Calculated properties

At the LAK level, monoclinic Li2ZrO3 (C2/c, #15) shows a formation energy of -2.96 eV/atom. Experiment gives Li2ZrO3 (C2/c) a formation enthalpy of -1777 kJ/mol, or -3.069 eV/atom (298.15 K, isoperibol solution calorimetry). According to revPBE+D3, colquiriite-type LiSrAlF6 has a length of lattice vector a of 5.150 Å and a cell parameter along the c axis of 10.322 Å. Measurements on it find a = 5.07, c = 10.19 Å (single crystal). At the HSEsol level, monoclinic NiWO4 (P2/c, #13) shows a local spin moment on Ni of 1.70 μ_B. In experiments on it, the ordered moment is 2.25 μB (single crystal, for Ni, single-crystal neutron diffraction). At the SCAN level, bromellite (BeO) (remark: without LO-TO splitting) shows a highest-frequency Γ mode without LO–TO splitting of 897 cm-1. When it is measured, the highest zone-centre phonon is 1097 cm⁻¹ (bromellite, Raman). According to PBEsol, orthorhombic BaV2O5(SeO3) (Pnma, #62) has a length of lattice vector a of 13.944 Å, a unit-cell parameter b of 5.352 Å and a cell parameter along the c axis of 8.962 Å. Experiment gives it a = 13.929, b = 5.379, c = 8.985 Å (296 K, diffraction, on the paper's own axes). According to LAK, beta-Ga2Se3 has a computed energy band gap of 1.77 eV. As measured, it has a band gap of 2.04 eV (β, 77 K, indirect, electroabsorption). According to PBE0, tetragonal TlSe has a formation energy of -0.35 eV/atom. When it is measured, the formation enthalpy is -14.57 kcal/mol (298 K). According to vdW-DF2, hexagonal LaBr3 has a formation energy of -2.12 eV/atom. When LaBr3 (P63/m) is measured, the formation enthalpy is -907.2 kJ/mol. According to r²SCAN, CuSe3Br (Pmna) has a formation energy of -0.19 eV/atom. At the revPBE level, Ba2GdInSe5 (Cmc21) shows a local spin moment on Gd of 6.89 μ_B. According to r2SCAN0, tetragonal KAg2PS4 (I-42m, #121) has a length of lattice vector a of 6.638 Å and a cell parameter along the c axis of 8.245 Å. Measurements on it find a = 6.598, c = 8.155 Å (single crystal, 293 K, single-crystal X-ray diffraction). According to BEEF-vdW, tetragonal LuAu2 (I4/mmm, #139) has a V/N of 20.9 Å^3/atom. According to rVV10, BaFeSi4O10 (P4/ncc) has a computed energy band gap of 1.30 eV. At the vdW-DF2 level, beta-YF3 shows a formation energy of -4.47 eV/atom. Experimentally, it has a formation enthalpy of -4.4535 eV/atom (298 K). According to DD-r2SCANH with spin-orbit coupling, zero-dimensional perovskite Cs4PbBr6 (R-3c, #167) (at the r2SCAN+rVV10 geometry) has a computed minimum direct band gap of 5.35 eV. Measurements on it find an optical gap of 3.94 eV (single crystal, 295 K, optical absorption). At the optB86b-vdW level, 1T-TiS2 shows a formation energy of -1.40 eV/atom. As measured, it has a formation enthalpy of -407 kJ/mol (powder, thermochemical tables of Kubaschewski et al.). At the revPBE+D3 level, double perovskite Ba2YbTaO6 shows a V/N of 15.0 Å^3/atom. In experiments on it, the volume is 14.77 Å³/atom (diffraction). According to RPBE, orpiment (As2S3) (P21/c) has a formation energy of -0.12 eV/atom. In the lab, As2S3 (P21/c) shows a formation enthalpy of -91.6 kJ/mol, or -0.19 eV/atom (orpiment, 298.15 K). According to optB88-vdW, CeRu2Si2 (I4/mmm) has a total magnetic moment per atom of 0.00 Bohr magnetons per atom. According to optB88-vdW, cubic CeRh3 (Pm-3m, #221) has a V/N of 16.8 Å^3/atom. In the lab, it shows a volume of 16.28 Å³/atom (diffraction). At the PBE level, YCo3B2 (P6/mmm) shows a local spin moment on Co of 0.00 μ_B. At the BLYP level, Sc2Al (P63/mmc) shows a V/N of 21.8 Å^3/atom. According to r2SCAN0, α-BiB3O6 has a static relative permittivity of 8.2. Measurements on BiB3O6 (C2) find a static permittivity of 12 (α, single crystal, 298 K, eps11 component, constant stress, impedance method). According to r2SCAN+D4, rhombohedral RbBO2 (R-3c, #167) has a formation energy of -2.45 eV/atom. Experimentally, it has a formation enthalpy of -2.516 eV/atom (298 K).